First-principles data

Hf2Cr2C3 [C2/m]
functional: r2SCAN
theoretical density: 10.00 g cm⁻³
energy relative to the most stable decomposition products: 55 meV/atom
cohesive energy: 6.67 eV/atom
electronic density of states at the Fermi level N(EF): 0.35 per eV per atom

TiZrN2(10-14) surface [R-3m]
functional: PBEsol
E_vac − EF: 2.59 eV

Na2ZnSiO4 [Pc]
functional: the study of doping limits (r²SCAN, against HSE06's band edges)
n-type Fermi-level limit below EC: 0.50 eV
VBM-referenced Fermi energy at the hole-doping limit: 1.29 eV

SnMgLa2O6 [P2_1/c]
functional: an estimate of Ce³⁺'s light (r²SCAN+U ΔSCF and a learned potential's force constants)
Ce(III) luminescence Stokes shift (est.): 0.64 eV
estimated FWHM of each of the two Ce³⁺ emission bands at 300 K: 311 meV

rhombohedral Cr2Se3
functional: r2SCAN
max. atomic moment: 3.03 Bohr magnetons
magnetization: 0.68 T
absolute DOS spin polarization at EF: 100 %
ferromagnetic stabilization energy relative to the lowest competing magnetic order: 15 meV per magnetic atom
experiment: ordered moment 2.6 μB (for Cr, 6.5 K, quoted from the magnetic structure study of Adachi et al.)

ZnHgSe2(100) surface [I-42d]
functional: r2SCAN
surface energy γ: 0.35 J/m2

CaB12 [Fm-3m]
functional: r²SCAN+rVV10
mean atomic volume: 8.1 Å^3/atom

TaScN2 [P6_3/mmc], Mg_i
functional: r2SCAN
binding energy of a single interstitial Mg atom: -11.01 eV
voltage on addition of one Mg atom: -5.50 V
ΔV_rel(Mg_i): 15.9 Å3
net cell magnetic moment change ΔM for one added Mg atom: 0.88 Bohr magnetons

Rh3Sc2Li [P4/mmm]
functional: r2SCAN
bulk modulus B: 132 GPa

GaZn2O2N(010) surface [Cmc2_1], against: GaN
functional: DD-RSH-CAM, as a correction to r²SCAN
ionisation energy (DD-RSH-CAM): 7.01 eV
EA (DD-RSH-CAM): 3.85 eV

LaGeI [P-3m1], (0001) surface
functional: r²SCAN+rVV10
E_vac − EF: 4.20 eV

PdSr2O3 [Immm]
functional: r2SCAN
E_f(V_O) at the surface: 3.35 eV